DFT results

PtS2 (platinum disulfide) (P63mc, No. 186), two-dimensional crystal, 4 monolayers
functional: sX-LDA
remark: doubtful
electron affinity: 5.4 eV

alpha-zinc phosphide
functional: hybrid DFT (HSE06)
remark: doubtful: it includes the strain energy of another functional's geometry
formation energy: -0.3 eV per atom
measured: formation enthalpy -160 kJ/mol (298 K, thermochemical tables)

Zr5Ge3 (Fmmm, No. 69), Si incorporated on the Ge sublattice (9-fold site), 1 out of 12
functional: MACE-MPA-0 (machine-learned potential)
substitution energy: -0.2 eV

La2Mn2O3Se2 (I4/mmm), (100) surface, 6.0 Å film
functional: hybrid DFT (HSE06)
remark: not the ground state
density of states within about 0.2 eV of the Fermi level: 0.068 states/eV per atom
spin polarisation near the Fermi level: 80.11 %
largest spin moment on one atom: 4.203 μB

rutile molybdenum dioxide (P42/mnm, No. 136)
functional: vdW-DF2
net magnetic moment: 0.7 μB per atom

Ag2GeS3 (001) (P21/c, No. 14), d_slab = 11.7 Å
functional: DFT-LDA
computed band gap: 1.6 eV
measured: Ag2GeS3 (Cmc21): optical gap 2.04 eV (extrapolated as for an indirect gap, at an unstated temperature, by diffuse reflectance, on a polycrystalline sample)

Rb2MnHgCl6 (R-3), (11-20) surface, 10.9 Å film
functional: DFT (r2SCAN)
remark: not the ground state
electron affinity: 4.3 eV

ZrNbGa (I4/mmm, No. 139)
functional: SevenNet-0 (machine-learned potential)
elastic constant C44: 24.88 GPa
Poisson's ratio (Hill average): 0.429

NiZnAl4 (I41/amd, No. 141)
functional: DFT (PBEsol)
lowest optical phonon at the zone centre (negative if imaginary): 143.0 cm⁻¹

RbAgInCl6 (C2, No. 5)
functional: DFT-LDA
remark: doubtful: it includes the strain energy of another functional's geometry
formation energy: -1.3 eV per atom

TaSn2Pt2Se10 (P-3m1, No. 164), neutral F interstitial defect, 45-atom cell, μi = μi(pure element)
functional: DFT (r2SCAN)
remark: doubtful: it includes the strain energy of another functional's geometry
formation energy: -2.6 eV

ScMn3Ni6Cu6 (R3, No. 146)
functional: DFT (r2SCAN)
formation energy: -0.1 eV per atom

InGa6P7 (P1, No. 1), Ge incorporated on the Ga sublattice (site 2 of 3), 1 out of 12
functional: hybrid DFT (HSE06)
remark: doubtful: it includes the strain energy of another functional's geometry
substitution energy: 2.2 eV

ordered Mg0.5Cd0.5Se0.5Te0.5 (11-20) (R3m, No. 160), d_slab = 8.8 Å
functional: hybrid DFT (HSE06)
ionization potential: 6.2 eV

Mn3WO6 (R3, No. 146), Ag incorporated on the Mn sublattice (site 2 of 3), 1 out of 12
functional: hybrid DFT (HSE06)
computed gap between filled and empty levels: 2.167 eV
net spin moment of the cell: 16 μB
largest spin moment on one atom: 4.545 μB

Sr2Ag2ZrS5 (C2/m, No. 12), neutral Zr-on-Sr antisite defect, 30-atom cell, μi = μi(pure element)
functional: DFT-LDA
remark: doubtful: it includes the strain energy of another functional's geometry
formation energy: 2.5 eV

CaCu2Si (P63/mmc, No. 194), Pt incorporated on the Cu sublattice, 1 out of 16
functional: optB88-vdW
remark: doubtful: it includes the strain energy of another functional's geometry
substitution energy: -1.1 eV

Sr2ScAu4Ga3 (P-4m2, No. 115), neutral Sc-on-Ga antisite defect (4-fold site), 30-atom cell, μi = μi(pure element)
functional: PET-MAD-S 1.6 (machine-learned potential)
formation energy: 0.6 eV

FeAlO4 (I41md), neutral Al vacancy, 36-atom cell
functional: DFT (r2SCAN)
remark: not the ground state
mean outward shift of the defect site's first shell of neighbours: 0.073 Å
largest shift of a host atom: 0.125 Å

Co13Au2Ni12 (I4/mmm, No. 139), well-separated dopants
functional: r²SCAN+rVV10
remark: doubtful: it includes the strain energy of another functional's geometry
interaction energy of the pair (negative for attraction): -0.260 eV

Mn2HfWO8 (010) (Cmmm, No. 65), d_slab = 10.5 Å
functional: HSEsol
remark: not the ground state; doubtful: it includes the strain energy of another functional's geometry
surface energy: 0.3 J/m²

Ba4Au3Al (Pmm2, No. 25)
functional: hybrid DFT (HSE06)
density of states within about 0.4 eV of the Fermi level: 0.636 states/eV per atom

BaPbCa2Te4 (P4/mmm)
functional: B3PW91
computed band gap: 2.2 eV

CaF2-type cobalt disilicide
functional: HSEsol
density of states within about 0.4 eV of the Fermi level: 0.275 states/eV per atom

Nb4Ru (P-1, No. 2), neutral H interstitial defect, 35-atom supercell, Ru-rich conditions
functional: DFT (PBEsol)
formation energy: -0.2 eV

BaPb2 (Pnma, No. 62)
functional: DFT (r2SCAN)
lattice constant a: 9.990 Å
lattice constant b: 7.471 Å
lattice constant c: 12.46 Å
density: 7.882 g/cm³
mean distance to the nearest neighbour: 3.282 Å
mean distance from Ba to its 9 nearest neighbours: 3.755 Å

LuHCl, O substituting for H in a sheet, 1 in 8
functional: HSE12
computed widest gap near the Fermi level: 3.491 eV
computed gap between filled and empty levels: 0.000 eV

Cu3Ge (copper germanide) (P63/mmc, No. 194)
functional: hybrid DFT (HSE06)
density of states within about 0.4 eV of the Fermi level: 0.213 states/eV per atom

Sc3AsTe (P21/m, No. 11), Bi incorporated on the Sc sublattice (12-fold site), 1 out of 18
functional: optB88-vdW
remark: doubtful: it includes the strain energy of another functional's geometry
substitution energy: 0.7 eV

AuAsTe4 (C2/m)
functional: DFT (r2SCAN)
lattice constant a: 12.77 Å
lattice constant b: 4.236 Å
lattice constant c: 7.196 Å
density: 8.025 g/cm³
mean distance to the nearest neighbour: 2.863 Å
β of the conventional cell: 123.7 °

MnAl (Pm-3m), Re substituting for Al, 1 in 16
functional: r²SCAN+rVV10
density of states within about 0.4 eV of the Fermi level: 0.490 states/eV per atom
spin polarisation near the Fermi level: -37.35 %
largest spin moment on one atom: 3.471 μB

ordered TiPtS0.5Se3.5 (P3m1, No. 156)
functional: r²SCAN+SOC
density of states within about 0.4 eV of the Fermi level: 0.312 states/eV per atom